First-principles data

Task: estimate the PBEsol result for a (110)-cut slab of ZrRu (~11 Å thick).
Answer: density of states within about 0.2 eV of the Fermi level 0.676 states/eV per atom

Q: What does PBEsol give for Sn4PbSe5 (space group I4/mmm)?
A: The lattice constant a is 4.226 Å, the lattice constant c is 29.90 Å, the density is 6.696 g/cm³, the mean distance to the nearest neighbour is 2.964 Å and the shortest distance between two atoms is 2.949 Å.

Q: What does WC give for the (100) surface of ε-Ag3Sn (space group Pmmn) (9.5 Å film)?
A: The density of states within about 0.2 eV of the Fermi level is 0.270 states/eV per atom.

Task: estimate the MACE-MPA-0+D3(BJ) (machine-learned potential) result for ordered Ba0.5Sr0.5Zr0.5Ti0.5O3 (space group Pmmm).
Answer: formation energy -3.38 eV per atom

Task: estimate the LDA result for the (100) AuCoSi2 surface (space group Pmn21) (7.0 Å thin film) (remark: doubtful: it includes the strain energy of another functional's geometry).
Answer: surface energy 1.65 J/m²

As measured, GeO2 (P3221) has a volume of 13.53 Å³/atom (diffraction).
Q: What does MACE-MPA-0 (machine-learned potential) give for α-quartz GeO2 (space group P3221)?
A: The volume is 14.4 Å³ per atom.

Q: What does PBE give for neutral interstitial O in rutile iridium oxide (O-rich limit, 24-atom supercell)?
A: The formation energy is 3.49 eV.

Q: What does HSE06@PBE give for the (11-20) Sn2GeSeTe2 surface (space group P3m1) (6.5 Å thin film)?
A: The ionization energy is 4.92 eV.

Task: estimate the PBEsol result for the (11-20) surface of YTeCl (space group P63mc) (8.5 Å film).
Answer: electron affinity 3.58 eV

Task: estimate the LDA result for the (001) rutile-type tungsten dioxide surface (8.0 Å thin film).
Answer: density of states within about 0.2 eV of the Fermi level 0.472 states/eV per atom

Task: estimate the PBEsol result for the (100) ordered Sc0.75Al0.25N surface (space group I4/mmm) (11.0 Å thin film).
Answer: surface energy 1.23 J/m²

Task: estimate the optB88-vdW result for a 2D slab of tungsten disulfide (space group P63/mmc) (1-layer) (remark: doubtful).
Answer: hole mass (harmonic mean over directions) 0.424 m_e

Q: What does r²SCAN give for AlB3P2Sb2 (space group Cmm2)?
A: The lattice constant a is 7.164 Å, the lattice constant b is 7.323 Å and the lattice constant c is 5.197 Å.

Q: What does PBEsol give for a Cl-on-O substitution (next to 4 Y) in ScY3O6 (space group P3m1) (on 1 of 18 sublattice sites)?
A: The lattice constant a is 3.573 Å, the lattice constant c is 12.86 Å, the mean distance from the doped site to its 4 nearest neighbours is 2.872 Å and the change in volume per atom is 12.60 %.

Q: What does PBEsol give for the (0001) TaGeSi surface (space group P3212) (13.3 Å thin film)?
A: The mean distance to the nearest neighbour is 2.596 Å, the distance between the film's outermost nuclei is 11.53 Å and the shortest distance between two atoms is 2.516 Å.

Task: estimate the CHGNet 0.3.0 (machine-learned potential) result for FeMnLi2As2O8 (space group Pmc21) (remark: not the ground state).
Answer: highest zone-centre vibration of the computed cell 756.6 cm⁻¹ and energy of mixing from LiMnAsO4 and LiFeAsO4 in the Pnma structure -0.429 meV/atom